Simulation summary

PET-OMat-S (machine-learned potential) predicts that VNbN (P3m1, trigonal) has an E_form of -0.83 eV atom⁻¹.

DFT (PBE) gives LaYAl2O6 (Fm-3m, cubic) a harmonic mean of the directional hole effective masses of 0.800 mₑ.

DFT (PBE) predicts that AlNbO4 (Cmmm, orthorhombic) (+1.6% biaxial strain in the (010) plane) has a strain-induced change in total energy of 8.441 meV/atom and a mean in-plane normal stress in the tension-positive convention of 8.081 GPa.

DFT (PBEsol) predicts that cubic PbTiO3 (Pm-3m) (started as Pm-3m) has a mean atomic volume of 12.1 Å^3/atom. In experiments on PbTiO3 (P4mm), the volume is 12.67 Å³/atom (158 K, diffraction).

r2SCAN meta-GGA gives Ti2N2O (I4/mmm, tetragonal) a lowest q = 0 optical phonon frequency ν_opt (minus sign if imaginary) of 209.8 cm⁻¹.

DFT (PBEsol) predicts that AgGaOS (Pmm2, orthorhombic) (-3.6% biaxial strain in the (010) plane, other dimensions held) has a mean nearest-neighbour (NN) spacing of 2.051 Å, a shortest S–neighbor distance in the first coordination shell of 2.232 Å and a maximum first-shell bond length around sulfur of 2.442 Å.

DFT (PBE) gives PtPdAu2 (P2/m) an E_form of -0.02 eV atom⁻¹.

DFT (PBE) predicts that MoRu3 (Pm-3m) has a mean atomic volume of 14.2 Å^3/atom.

MACE-MPA-0 (machine-learned potential) gives Zn2Sc2AlGaO8 (Pm) a mean atomic volume of 11.4 Å^3/atom.

DFT (PBE) predicts that Zn2SSe (P-4m2, tetragonal) (+1.6% biaxial strain in the (110) plane) has a relative change in the (110) interplanar spacing of -1.860 %.

GFN1-xTB (tight binding) predicts that W2Mo2S7Se (Pm, monoclinic) (-3% uniaxial strain along [010], other dimensions held) (remark: doubtful) has an effective mass of electrons of 1.03 mₑ.

r2SCAN meta-GGA predicts that Nb3AsP2 (Cm, monoclinic) (-1% biaxial strain in the (010) plane) (remark: doubtful: the average over energy may be far from the value at the Fermi level itself, and can even change the other way) has a density of states N(E) averaged over approximately E_F ± 0.4 eV of 0.242 states/eV per atom.

PBEsol+SOC gives a two-dimensional (2D) nanosheet of HfSnSSe3 a calculated band gap of 0.00 eV.

DFT (PBE) predicts that PtFeCo3Ni3 (P4mm, tetragonal) (-1.5% biaxial strain in the (001) plane, other dimensions held) has a density of states N(E) averaged over approximately E_F ± 0.2 eV of 1.125 states/eV per atom, a degree of spin polarisation around E_F of -63.37 %, a highest spin magnetic moment among all atomic sites of 2.690 Bohr magnetons and a mean in-plane normal stress in the tension-positive convention of -7.327 GPa.

PET-OMat-S (machine-learned potential) gives Ta4CrC5 (R-3m, rhombohedral) (remark: without LO-TO splitting) a highest phonon wavenumber at q = 0 (without LO–TO splitting) of 648 cm⁻¹.

DFT (PBEsol) gives RhCo (P-6m2, hexagonal) a bulk modulus K of 244 GPa.

PBE+U gives LiMn3O6 (Cm, monoclinic) a mean atomic volume of 10.1 Å^3/atom.

DFT (PBE) predicts that a two-dimensional (2D) nanosheet of GeAsSe (+1% uniaxial strain in its plane, at right angles to a shortest lattice vector) has an ionization potential (IP) of 5.66 eV.

PBEsol+D3(BJ) predicts that CuSn (P4/mmm, tetragonal) has a mean atomic volume of 17.2 Å^3/atom. In the lab, CuSn (P63/mmc) shows a volume of 19.33 Å³/atom (diffraction).

DFT (PBEsol) predicts that CSi7 (R3, rhombohedral) (-0.8% biaxial strain in the (0001) plane) has a relative change in the (0001) interplanar spacing of 0.482 %.

PBE0@PBE predicts that InGa3P2As2 (Pmm2, orthorhombic) (+0.5% biaxial strain in the (001) plane) has a calculated band gap of 2.08 eV.

DFT (PBE) gives CsGeI2Br (Pmmm, orthorhombic) a length of lattice vector a of 4.478 Å, a b-axis length of 5.527 Å, a length of lattice vector c of 8.206 Å, a volumetric mass density of 4.409 g/cm³, a mean nearest-neighbour (NN) spacing of 3.150 Å and a shortest Br–neighbor distance in the first coordination shell of 2.764 Å.

DFT-LDA predicts that InSbSe2Te (R3m, rhombohedral) has a lowest q = 0 optical phonon frequency ν_opt (minus sign if imaginary) of 52.80 cm⁻¹.

DFT-LDA predicts that CdO (P4/nmm, tetragonal) has a mean atomic volume of 12.5 Å^3/atom. As measured, CdO (Fm-3m) has a volume of 12.94 Å³/atom (diffraction).